First-principles data

| Compound | Symmetry | Case | Method | m.p. [K] | experimental value |
|---|---|---|---|---|---|
| B20 PtAl | P213 | at 9 GPa | DFT-r2SCAN | 2053 | PtAl (P213) at ambient pressure: melting point 1827 K |
| diamond cubic elemental silicon | Fd-3m, #227 | - | DFT-r2SCAN | 1781 | melting point 1414 °C (single crystal, approximate) |
| rock-salt calcium sulphide | Fm-3m, #225 | under an applied pressure of 1 GPa | DFT-r2SCAN | 2969 | CaS (Fm-3m) at ambient pressure: melting point 2600 °C |
| CsCl-type caesium bromide | - | - | DFT-r2SCAN | 734.0 | melting point 636 °C (simple cubic) |